{"compound": "MoPb2", "space_group": "P6422, #181", "method": "MACE-MPA-0 (machine-learned potential)", "G_Hill [GPa]": 30.95, "Young's modulus (Voigt–Reuss–Hill average) [GPa]": 81.11, "C11 [GPa]": 92.66, "C12 [GPa]": 36.75, "C13 [GPa]": 69.55, "C33 [GPa]": 167.0}
{"compound": "TiN", "method": "PET-OMAD-S (machine-learned potential)", "G_Hill [GPa]": 166.3, "Young's modulus (Voigt–Reuss–Hill average) [GPa]": 417.1, "C11 [GPa]": 594.8, "C12 [GPa]": 126.8, "C44 [GPa]": 131.9, "ν_VRH": 0.254, "experiment": "shear modulus 192 GPa (cubic), Young's modulus 340 GPa, C11 631 GPa (cubic), C12 165 GPa (cubic), C44 163 GPa (cubic), Poisson's ratio 0.19 (polycrystal, 298 K)"}
{"compound": "Al5InP5As", "space_group": "R3", "method": "GFN1-xTB (tight binding)", "G_Hill [GPa]": 32.08, "Young's modulus (Voigt–Reuss–Hill average) [GPa]": 83.12, "C11 [GPa]": 114.2, "C12 [GPa]": 49.04, "C13 [GPa]": 36.72, "C33 [GPa]": 136.2}
{"compound": "CdHgSe2", "space_group": "P-4m2, #115", "method": "r2SCAN+D3(BJ)", "G_Hill [GPa]": 13.50, "Young's modulus (Voigt–Reuss–Hill average) [GPa]": 37.34, "mixing enthalpy with respect to F-43m HgSe and F-43m CdSe [meV atom⁻¹]": 4.287, "ν_VRH": 0.383, "polycrystalline longitudinal sound velocity [km/s]": 3.242, "transverse wave speed cT in a polycrystalline solid [km/s]": 1.410}
{"compound": "InGaS3", "space_group": "R3c, #161", "method": "PET-OMAD-S (machine-learned potential)", "G_Hill [GPa]": 25.77, "Young's modulus (Voigt–Reuss–Hill average) [GPa]": 69.77, "C11 [GPa]": 137.5, "C12 [GPa]": 68.71, "C13 [GPa]": 46.89, "C33 [GPa]": 120.7}
{"compound": "NaLuO2", "space_group": "I41/amd, #141", "method": "GGA-PBE", "G_Hill [GPa]": 70.88, "Young's modulus (Voigt–Reuss–Hill average) [GPa]": 174.6, "C11 [GPa]": 241.6, "C12 [GPa]": 81.24, "C13 [GPa]": 63.42, "C33 [GPa]": 128.0}
{"compound": "CaBeZnGe2", "space_group": "P4/nmm", "method": "PET-MAD-S 1.6 (machine-learned potential)", "G_Hill [GPa]": 40.56, "Young's modulus (Voigt–Reuss–Hill average) [GPa]": 101.7, "C11 [GPa]": 114.7, "C12 [GPa]": 48.73, "C13 [GPa]": 36.29, "C33 [GPa]": 147.0}
{"compound": "SnSiGeC3", "space_group": "Cm, #8", "method": "SevenNet-0 (machine-learned potential)", "G_Hill [GPa]": 89.55, "Young's modulus (Voigt–Reuss–Hill average) [GPa]": 228.6, "ω_max(Γ) of the simulation cell [cm^-1]": 785.8, "mixing enthalpy with respect to P3m1 SnSi2C3 and P3m1 SnGe2C3 [meV atom⁻¹]": -5.127}
{"compound": "Sn2Si3C4Ge", "space_group": "P1, #1", "method": "PET-OMat-S+D3(BJ) (machine-learned potential)", "G_Hill [GPa]": 101.0, "Young's modulus (Voigt–Reuss–Hill average) [GPa]": 246.1, "ω_max(Γ) of the simulation cell [cm^-1]": 759.5, "mixing enthalpy with respect to I-4 Si5C4Ge and I-4 Sn5C4Ge [meV atom⁻¹]": 37.73}
{"compound": "MgGeO3", "space_group": "C2/m, #12", "method": "MACE-MPA-0+D3(BJ) (machine-learned potential)", "G_Hill [GPa]": 44.83, "Young's modulus (Voigt–Reuss–Hill average) [GPa]": 121.7, "ν_VRH": 0.357, "polycrystalline longitudinal sound velocity [km/s]": 6.543, "transverse wave speed cT in a polycrystalline solid [km/s]": 3.083, "θD^el [K]": 476.3, "experiment": "MgGeO3 (ilmenite structure, R-3): longitudinal speed of sound 7.97 km/s (polycrystal), transverse speed of sound 4.21 km/s (polycrystal)"}
{"compound": "Sc6AlInN8", "space_group": "P2/m, #10", "method": "PET-OMat-S (machine-learned potential)", "G_Hill [GPa]": 127.9, "Young's modulus (Voigt–Reuss–Hill average) [GPa]": 314.5, "ω_max(Γ) of the simulation cell [cm^-1]": 661.7, "mixing enthalpy with respect to R-3m Sc3InN4 and R-3m Sc3AlN4 [meV atom⁻¹]": 16.79}
{"compound": "MgCd5SSe2Te3", "space_group": "Cm, #8", "method": "PET-OMAD-S (machine-learned potential)", "G_Hill [GPa]": 13.62, "Young's modulus (Voigt–Reuss–Hill average) [GPa]": 37.08, "ω_max(Γ) of the simulation cell [cm^-1]": 314.9, "mixing enthalpy with respect to Cm Cd6SSe2Te3 and Cm Mg6SSe2Te3 [meV atom⁻¹]": 6.890}
{"compound": "InN", "space_group": "F-43m", "method": "GGA-PBEsol", "remark": "doubtful", "G_Hill [GPa]": 49.02, "Young's modulus (Voigt–Reuss–Hill average) [GPa]": 131.2, "C11 [GPa]": 169.6, "C12 [GPa]": 118.4, "C44 [GPa]": 75.66, "ν_VRH": 0.339}
{"compound": "Si3GeC2", "space_group": "Cc, #9", "method": "GGA-PBEsol", "G_Hill [GPa]": 116.9, "Young's modulus (Voigt–Reuss–Hill average) [GPa]": 278.9, "ν_VRH": 0.193, "empirical Vickers hardness estimate [GPa]": 17.65, "polycrystalline longitudinal sound velocity [km/s]": 9.001, "transverse wave speed cT in a polycrystalline solid [km/s]": 5.550}
{"compound": "Y2Sc3N5", "space_group": "Immm, #71", "method": "GGA-PBEsol", "G_Hill [GPa]": 141.9, "Young's modulus (Voigt–Reuss–Hill average) [GPa]": 341.1}
{"compound": "Si3Ge", "space_group": "Fmm2, #42", "method": "GFN1-xTB (tight binding)", "G_Hill [GPa]": 32.07, "Young's modulus (Voigt–Reuss–Hill average) [GPa]": 84.22, "ν_VRH": 0.313, "polycrystalline longitudinal sound velocity [km/s]": 6.548, "transverse wave speed cT in a polycrystalline solid [km/s]": 3.416, "θD^el [K]": 396.2}
{"compound": "PdNi", "space_group": "Pmmn, #59", "method": "SevenNet-0 (machine-learned potential)", "G_Hill [GPa]": 46.54, "Young's modulus (Voigt–Reuss–Hill average) [GPa]": 129.0, "ν_VRH": 0.386, "polycrystalline longitudinal sound velocity [km/s]": 4.926, "transverse wave speed cT in a polycrystalline solid [km/s]": 2.124, "θD^el [K]": 301.6}
{"compound": "Ga4AlPN4", "space_group": "Imm2, #44", "method": "SevenNet-0 (machine-learned potential)", "G_Hill [GPa]": 53.10, "Young's modulus (Voigt–Reuss–Hill average) [GPa]": 138.1, "ω_max(Γ) of the simulation cell [cm^-1]": 543.9, "mixing enthalpy with respect to Imm2 Ga4AlP5 and Imm2 Ga4AlN5 [meV atom⁻¹]": 279.8}
{"compound": "In2Ga4P2Sb3As", "space_group": "P1, #1", "method": "PET-OMAD-S (machine-learned potential)", "G_Hill [GPa]": 28.90, "Young's modulus (Voigt–Reuss–Hill average) [GPa]": 73.82, "ω_max(Γ) of the simulation cell [cm^-1]": 349.9, "mixing enthalpy with respect to Imm2 InGa2PAs2 and Imm2 InGa2PSb2 [meV atom⁻¹]": 6.271, "ν_VRH": 0.277, "empirical Vickers hardness estimate [GPa]": 4.364}
{"compound": "BaLi2GeSe4", "space_group": "I-42m, #121", "method": "MACE-MPA-0 (machine-learned potential)", "G_Hill [GPa]": 16.61, "Young's modulus (Voigt–Reuss–Hill average) [GPa]": 42.50, "ω_max(Γ) of the simulation cell [cm^-1]": 292.4, "ν_VRH": 0.279, "polycrystalline longitudinal sound velocity [km/s]": 3.570, "transverse wave speed cT in a polycrystalline solid [km/s]": 1.976}
{"compound": "BiSbSe3", "space_group": "R3m, #160", "method": "PET-OMat-S+D3(BJ) (machine-learned potential)", "G_Hill [GPa]": 19.35, "Young's modulus (Voigt–Reuss–Hill average) [GPa]": 49.83, "C11 [GPa]": 76.82, "C12 [GPa]": 24.76, "C13 [GPa]": 26.49, "C33 [GPa]": 49.67}
{"compound": "VWMoSi6", "space_group": "Fmm2, #42", "method": "PET-MAD-S 1.6 (machine-learned potential)", "G_Hill [GPa]": 170.7, "Young's modulus (Voigt–Reuss–Hill average) [GPa]": 394.8}
{"compound": "BaAl2TiO6", "space_group": "R-3", "method": "MACE-MPA-0 (machine-learned potential)", "G_Hill [GPa]": 43.25, "Young's modulus (Voigt–Reuss–Hill average) [GPa]": 114.0, "C11 [GPa]": 244.1, "C12 [GPa]": 78.67, "C13 [GPa]": 38.81, "C33 [GPa]": 164.2}
{"compound": "Ni6As2P", "space_group": "P-6, #174", "method": "MACE-MPA-0 (machine-learned potential)", "G_Hill [GPa]": 23.11, "Young's modulus (Voigt–Reuss–Hill average) [GPa]": 66.11, "ω_max(Γ) of the simulation cell [cm^-1]": 353.8, "mixing enthalpy with respect to P-62m Ni2P and P-62m Ni2As [meV atom⁻¹]": -2.057, "ν_VRH": 0.430, "polycrystalline longitudinal sound velocity [km/s]": 4.845}
{"compound": "Mn2Fe3Co3", "space_group": "R-3m, #166", "method": "MEAM (force field)", "G_Hill [GPa]": 67.00, "Young's modulus (Voigt–Reuss–Hill average) [GPa]": 180.4, "C11 [GPa]": 331.9, "C12 [GPa]": 142.5, "C13 [GPa]": 104.6, "C33 [GPa]": 391.3}
{"compound": "MnFeNi", "space_group": "P3m1", "method": "MACE-MPA-0 (machine-learned potential)", "G_Hill [GPa]": 74.09, "Young's modulus (Voigt–Reuss–Hill average) [GPa]": 186.5, "C11 [GPa]": 245.1, "C12 [GPa]": 84.87, "C13 [GPa]": 49.31, "C33 [GPa]": 302.7, "experiment": "MnFeNi (alloy, Fm-3m): shear modulus 76.1 GPa (293 K)"}
{"compound": "Ga7AsP3Sb3", "space_group": "R3, #146", "method": "PET-OMAD-S (machine-learned potential)", "G_Hill [GPa]": 36.11, "Young's modulus (Voigt–Reuss–Hill average) [GPa]": 90.71, "C11 [GPa]": 117.0, "C12 [GPa]": 37.65, "C13 [GPa]": 30.61, "C33 [GPa]": 126.3}
{"compound": "V2N", "space_group": "I41/amd", "method": "PET-MAD-S 1.6 (machine-learned potential)", "G_Hill [GPa]": 106.2, "Young's modulus (Voigt–Reuss–Hill average) [GPa]": 277.7, "C11 [GPa]": 485.2, "C12 [GPa]": 189.6, "C13 [GPa]": 120.6, "C33 [GPa]": 371.6}
{"compound": "Ta2PbSiGe4", "space_group": "P-42m, #111", "method": "PET-OMat-S (machine-learned potential)", "G_Hill [GPa]": 9.44, "Young's modulus (Voigt–Reuss–Hill average) [GPa]": 26.98, "ω_max(Γ) of the simulation cell [cm^-1]": 334.2}
{"compound": "MgO", "method": "GGA-PBEsol", "G_Hill [GPa]": 129.0, "Young's modulus (Voigt–Reuss–Hill average) [GPa]": 301.8, "C11 [GPa]": 303.6, "C12 [GPa]": 76.82, "C44 [GPa]": 140.6, "ν_VRH": 0.170, "experiment": "shear modulus 129.4 GPa (periclase, 298 K, Voigt-Reuss-Hill average), Young's modulus 310 GPa (at room temperature, on a single crystal), C11 293 GPa (single crystal), C12 95.36 GPa, C44 148 GPa (single crystal, 298 K, adiabatic), Poisson's ratio 0.175"}
{"compound": "Li6La2C2SeS", "space_group": "Cm", "method": "PET-MAD-S 1.6+D3(BJ) (machine-learned potential)", "G_Hill [GPa]": 46.92, "Young's modulus (Voigt–Reuss–Hill average) [GPa]": 113.5, "ω_max(Γ) of the simulation cell [cm^-1]": 553.4, "mixing enthalpy with respect to P3m1 Li3LaCS and P3m1 Li3LaCSe [meV atom⁻¹]": 2.486}
{"compound": "rock-salt NaBr", "space_group": "Fm-3m, #225", "method": "PET-MAD-S 1.6 (machine-learned potential)", "G_Hill [GPa]": 13.64, "Young's modulus (Voigt–Reuss–Hill average) [GPa]": 34.02, "C11 [GPa]": 47.62, "C12 [GPa]": 9.82, "C44 [GPa]": 10.94, "ν_VRH": 0.247, "experiment": "shear modulus 11.6 GPa, Young's modulus 29 GPa, C11 48 GPa (4.2 K), C12 10.01 GPa (cubic, single crystal, 300 K), C44 9.98 GPa (cubic, single crystal, 300 K), Poisson's ratio 0.26 (cubic, polycrystal, 293 K)"}